Simulation summary

We ran DFT-r2SCAN on Cd substituting for Mg in CaMg4Pd2 [P42/mnm] (1 in 16) and found that its DOS within ~0.4 eV of EF is 0.399 states/eV per atom.

We ran DFT-HSE06 on a neutral vacant In site (Va_In) in Mg₄Pd₃In [P4/mmm, #123] (supercell of 32 atoms) and found that its DOS within ~0.4 eV of EF is 0.284 states/eV per atom.

We ran DFT-r2SCAN on a Co dopant on a Cu site (Co_Cu) in MgHfCu₄ [F4̄3m, #216] (on 1 of 16 sublattice sites) and found that its substitution energy is 0.37 eV.

We ran DFT (LDA) on a 2D form of AuTlBr₄ [C2/m, #12] (1L) and found that its conduction band minimum below the vacuum level is 5.59 eV.

We ran DFT-PBEsol on a P dopant on a Te site (P_Te) (site 3 of 3) in a sheet of ordered Sb₂S₀.₅Te₂.₅ (on 1 of 10 sublattice sites) and found that its electron work function is 4.95 eV.

We ran DFT-r2SCAN on a neutral Cr interstitial (Crᵢ) in CrCdO₆I [P312, #149] (supercell of 27 atoms) (remark: not the ground state) and found that its largest displacement magnitude among host-lattice atoms is 2.196 angstrom.

In the lab, bulk LaCoGe3 (I4mm) shows a band gap of 0 eV (a metal, no gap). We ran DFT-HSE06 on the (100) LaCoGe₃ surface [I4mm, #107] (4.3 Å thick layer) and found that its theoretical bandgap is 0.00 eV.

When the (110) Hf₂NbCN₂ surface [I4mm, #107] (6.7 Å thick layer) is calculated with r2SCAN+D3(BJ)-ATM+SOC, the electron work function is 2.72 eV.